Hg4Zn6Te5SSe4 (space group Pm); DFT (PBEsol) (remark: doubtful: it includes the strain energy of another functional's geometry); E_mix (ref. Hg2Zn3S3Se2 and Hg2Zn3Te3Se2, both R3m): 6.045 meV per atom
zinc blende HgSe (space group F-43m); DFT (PBEsol); cell parameter a: 6.133 Å; vs experiment: a = 6.08 Å
Mo1 Pt4 V1(100) slab (space group C2/m), 16.8 Å thick film; DFT-LDA (remark: doubtful: it includes the strain energy of another functional's geometry); γ_surf: 3.16 J/m^2
KI (space group Immm), Se substituting for I, under -2.25% of biaxial strain in the (110) plane, 1 in 16; DFT (PBEsol); cell parameter a: 4.849 Å; length of lattice vector b: 5.021 Å; lattice parameter c: 6.857 Å; ⟨dNN⟩ (dopant site, 6-fold coordination): 3.399 Å; volumetric strain based on volume per atom: -0.092 %
TiAl (space group C2/m), Mg substituting for Ti, 1 in 18; r²SCAN+rVV10 (remark: doubtful: it includes the strain energy of another functional's geometry); substitution energy E_sub: 1.03 eV
Al1 N1 (space group Fm-3m), tin substitutional on aluminum, 1 in every 16 substituted; optB86b-vdW (remark: doubtful: the moment doesn't fit the electron count, so bands are partly filled on this k-mesh); total magnetic moment per cell: 0.545 Bohr magnetons; maximum spin magnetic moment on a single atom: 0.209 Bohr magnetons
In2 S1 Se1 (space group R3m), sheet, 1 monolayer; DFT-LDA (remark: doubtful: it includes the strain energy of another functional's geometry); ΔHf: -0.49 eV atom⁻¹
Cd1 Mg1 Te2(11-20) slab (space group P3m1), 6.8 Å thick film; HSE06@PBE; calculated VBM–CBM gap: 2.99 eV
As3 B5 Ga1 P3 (space group P3m1), zinc substitutional on boron (site 3 of 5), 1 in every 15 substituted; r2SCAN meta-GGA; DOS near EF (about ±0.4 eV): 0.058 states/eV per atom
Hf2 S2 Se3 Te3 Zr2, sheet; r2SCAN meta-GGA; valence band maximum below the vacuum level: 5.33 eV
Cr1 Mo1 Si2(001) slab (space group P21), 9.4 Å thick film; DFT-LDA; DOS near EF (about ±0.2 eV): 0.742 states/eV per atom
PtPd3Ni2Si3 (space group Amm2), (010) surface, 10.6 Å film; r2SCAN meta-GGA; WF: 4.69 eV
Hg1 Se4 Te1 Zn4(100) slab (space group Imm2), 6.3 Å thick film; DFT (PBE); mean distance to the closest neighbouring atom: 2.495 Å; film thickness measured between the outermost atomic centers: 4.726 Å; minimum atomic pair distance r_min: 2.443 Å
B31 NiSi(001) slab, 5.6 Å thick film; DFT (PBE); WF: 4.30 eV; vs experiment: NiSi (Pnma): work function 4.82 eV
Br1 Cl3 Cs4 (space group Im-3m); DFT (PBEsol); CBM effective mass: 0.32 mₑ
TiO2(B) (space group C2/m), (100) facet, 11.6 Å thick film; r2SCAN meta-GGA (remark: doubtful: the cell's symmetry or starting geometry may have kept it from a lower structure); valence band maximum below the vacuum level: 6.33 eV; vs experiment: TiO2 (phase not stated): ionisation energy 7.3 eV